With GGA-PBE, we obtain for Co2P [Fm-3m] a formation energy from the elements of -0.58 eV/atom. When Co2P (Pnma) is measured, the formation enthalpy is -44.8 kcal/mol, or -0.648 eV/atom (298 K).

Calculations on MoSe4Ta [P-3m1] with rev-vdW-DF2 yield a density of electronic states g(E) within roughly 0.4 eV on either side of the Fermi level of 0.352 states/eV per atom.

With optB88-vdW, we obtain for Mo2O12TeW [Cm] ((001)-plane biaxial strain: -1.5%, cell clamped out of plane) a conduction-band effective mass of 1.91 m0.

Calculations on alpha-SiZr [Pnma] (-1.5% biaxial strain parallel to (010)) with GGA-PBE yield a distance from Si to its farthest first-shell neighbor of 2.883 Å and a lattice strain perpendicular to the (010) planes of 1.153 %.

Calculations on Na2CdSnTe4 [I-42m] with GGA-PBEsol yield a cell parameter a of 8.199 Å, a c lattice constant of 7.084 Å, a ρ of 5.492 g cm⁻³ and an average nearest-neighbor distance of 2.953 Å.

Calculations on Sr2HfZrO6 [P4/mmm] (on the lattice of Ca2HfZrO6) with r²SCAN yield a computed VBM–CBM gap of 4.11 eV.

Calculations on rock-salt SSn [Fm-3m] with AM05 yield an average volume per atom of 24.3 Å³ per atom. Experimentally, SSn (Fm-3m) has a volume of 24.39 Å³/atom (diffraction).

With GGA-PBE, we obtain for Mg5ZnO6 [C2/m] (-1% biaxial strain in the (001) plane) a conduction-band effective mass of 0.33 m0.

With GGA-PBEsol, we obtain for BaCaO6Ti2 [Imm2] a conduction-band effective mass of 0.89 m0.

With revTPSS, we obtain for GeHfO4 [P-42_1m] (+2.4% biaxial strain parallel to (001)) a conduction-band effective mass of 0.36 m0.

With SevenNet-0 (machine-learned potential), we obtain for Hf2O9Sr3Zr [P-3m1] (remark: without LO-TO splitting) a highest optical phonon frequency at Γ of 817 cm^-1.

With GGA-PBE, we obtain for Pt2Ga3 [P-3m1] (remark: doubtful) a density of electronic states g(E) within roughly 0.2 eV on either side of the Fermi level of 0.232 states/eV per atom.

Calculations on CoIrRu [P3m1] (-0.75% biaxial strain parallel to (0001)) with GGA-PBEsol yield a density of electronic states g(E) within roughly 0.4 eV on either side of the Fermi level of 1.181 states/eV per atom, a largest atomic spin magnetic moment of 1.296 μB, an energy relative to the unstrained structure of 3.555 meV atom⁻¹ and a mean in-plane stress σ∥ (positive = tensile) of -5.905 GPa.

With GGA-PBE, we obtain for Hf2N5NbZr2 [R3m] (-4.5% biaxial strain parallel to (0001)) a lattice strain perpendicular to the (0001) planes of 4.346 %.

Calculations on MoSSe3Ta [P3m1] (+1% biaxial strain parallel to (0001)) with PBE+D3(BJ) yield an average volume per atom of 20.2 Å³ per atom.

Calculations on purple plague (AuAl2) [Fm-3m] (at 4 GPa) with EAM (force field) yield an average volume per atom of 18.8 Å³ per atom. Experiment gives AuAl2 (Fm-3m) at ambient pressure a volume of 18.00 Å³/atom (diffraction).

With GGA-PBEsol, we obtain for a sheet of CrCl3 (+3% biaxial strain in its plane) an average nearest-neighbor distance of 2.342 Å, a thickness between the outermost atoms of 2.597 Å, a minimum first-shell coordination distance d_min of Cl of 2.342 Å and a distance from Cl to its farthest first-shell neighbor of 2.342 Å.

Calculations on Ga3AsSb2 [Imm2] (-2.4% uniaxial strain along [100]) with PBE+D3 yield an average volume per atom of 27.1 Å³ per atom.

With GGA-PBE, we obtain for Ge3Si3N8 [R3] a cell parameter a of 9.440 Å, a c lattice constant of 5.796 Å, a ρ of 4.613 g cm⁻³ and an average nearest-neighbor distance of 1.774 Å.

Calculations on Ti4TeSe3 [P-6m2] (on the lattice of Ti4TeS3) with GGA-PBE yield an average nearest-neighbor distance of 2.542 Å and an average of the 6 shortest interatomic distances from the Se site of 2.526 Å.

Calculations on elpasolite Cs2I6LaLi with RPBE yield a computed VBM–CBM gap of 2.84 eV.

With LDA, we obtain for YGaAl2N4 [C2/m] (+0.5% uniaxial strain along [100]) an average volume per atom of 10.0 Å³ per atom.

With HSE, we obtain for anatase O2Ti [I4_1/amd] a computed VBM–CBM gap of 3.65 eV. Measurements on it find a band gap of 3.2 eV (anatase).

With r2SCAN+D3(BJ), we obtain for Mo2Se3Te [Imm2] (+3% biaxial strain parallel to (010)) a cell parameter a of 3.460 Å, a b of 26.35 Å, a c lattice constant of 5.985 Å, a ρ of 6.774 g cm⁻³, an average nearest-neighbor distance of 2.580 Å and a minimum first-shell coordination distance d_min of Se of 2.534 Å.